- trigonal PdTi6Sb2 (space group P31m, #157), v_Sb^0 defect, 27-atom host supercell, chemical potentials taken from the elemental phases: DFT-LDA (remark: doubtful: it includes the strain energy of another functional's geometry) defect formation energy 4.57 eV
- pyrite-type magnesium peroxide, In_Mg defect, 6.25% In substitution: DFT (PBEsol) net spin moment of the cell 1 μB, largest spin moment on one atom 0.440 μB
- tetragonal Nb3Si2 (space group P4/mbm, #127): WC density of states within about 0.4 eV of the Fermi level 0.596 states/eV per atom
- tetragonal manganese distannide (space group I4/mcm, #140), Y_Sn defect, 1 out of 16: r2SCAN meta-GGA (remark: doubtful) substitution energy -1.47 eV
- rock-salt zinc oxide, Rh_Zn defect, 1 out of 16: r2SCAN meta-GGA lattice constant a 4.284 Å, mean distance from the doped site to its 6 nearest neighbours 2.161 Å, change in volume per atom 1.158 %
- Rh2O3(II)-type ferric oxide: HSE06 hybrid DFT calculated widest gap near the Fermi level 2.221 eV, calculated gap between filled and empty levels 2.221 eV, largest spin moment on one atom 4.181 μB; vs observed: Fe2O3 (hematite (alpha), R-3c): band gap 2.03 eV (powder, UV-vis diffuse reflectance); Fe2O3 (α, R-3c): ordered moment 4.9 μB (for Fe)
- orthorhombic AgCNS (space group Pnnm, #58), Se_S defect, 12.5% Se substitution: RS-DDH calculated widest gap near the Fermi level 4.379 eV, calculated gap between filled and empty levels 4.379 eV; vs observed: AgCNS (C2/c): band gap 3.4 eV (powder, nanostructure, diffuse reflectance)
- hexagonal Ti2ZrHf6 (space group P6/mmm, #191): DFT (PBEsol) energy of formation 0.05 eV/atom
- tetragonal Na2FrAsS4 (space group I-42m, #121): PET-MAD-S 1.6 (machine-learned potential) (remark: without LO-TO splitting) top optical phonon 391 cm-1
- tetragonal SnSrRb2Te4 (space group I-42m, #121): SevenNet-0 (machine-learned potential) elastic constant C11 22.36 GPa, elastic constant C12 2.53 GPa, elastic constant C13 6.60 GPa, elastic constant C33 27.63 GPa, elastic constant C44 -2.07 GPa
- orthorhombic Sn4AuK3 (space group Pmmn, #59), v_Au^0 defect, 32-atom host supercell, chemical potentials taken from the elemental phases: MACE-MPA-0+D3(BJ) (machine-learned potential) (remark: doubtful: it relaxed to a cell whose proportions differ from the given one's by over 8%) defect formation energy 0.93 eV
- Ba2HfO4 (space group I4/mmm), (001) surface, 13.3 Å film: r2SCAN meta-GGA (remark: doubtful: the cell, or its vacuum, may be too small for this result) electron affinity 0.58 eV
- orthorhombic Ga6AuRu5 (space group Immm, #71), Au_Ru^0 defect (site 2 of 3), supercell of 24 atoms: r²SCAN+SOC density of states within about 0.4 eV of the Fermi level 0.240 states/eV per atom
- tetragonal Mo2TaTi (space group P4/mmm, #123), Sc_Ta defect, 1 out of 8: DFT (PBEsol) substitution energy 1.35 eV
- stannite SnCdCu2Te4, Fe_Cd defect, 1 out of 4: r2SCAN meta-GGA lattice constant a 6.225 Å, lattice constant c 12.29 Å, mean distance from the doped site to its 4 nearest neighbours 2.640 Å, change in volume per atom -1.578 %
- rhombohedral Pt2PdSb2 (space group R-3m, #166): HSEsol density of states within about 0.2 eV of the Fermi level 0.306 states/eV per atom
- RuTa, (010) thin film, approximately 10 Å thick, with Cu on the outermost Ru sites: HSE12s density of states within about 0.2 eV of the Fermi level 0.542 states/eV per atom
- tetragonal iron trigallide (space group P4_2/mnm, #136), Hg_Ga defect (3-fold site), 1 out of 24: r2SCAN meta-GGA (remark: doubtful) substitution energy 1.24 eV
- MgLa2Sn9 (space group P4/mmm), As substituting for Sn (site 3 of 4), 1 in 18: HSE12s density of states within about 0.4 eV of the Fermi level 0.450 states/eV per atom
- USbS (space group P4/nmm), (100) surface, 8.0 Å film: DFT (PBEsol) calculated band gap 0.00 eV
- TiZn3 (space group P63/mmc), (0001) surface, 10.7 Å film: DFT-LDA work function 4.27 eV
- GaLuO3 (space group Cmcm): HSE06 hybrid DFT energy of formation -2.79 eV/atom
- (010)-oriented monoclinic PbK2SSe surface (space group P2_1/m, #11), t_film = 6.5 Å: PET-OMat-S (machine-learned potential) surface energy 0.20 J/m2
- BaGeAs (space group P-6m2): HSE06 hybrid DFT density of states within about 0.2 eV of the Fermi level 0.366 states/eV per atom, mean Fermi velocity 7.953 10⁵ m/s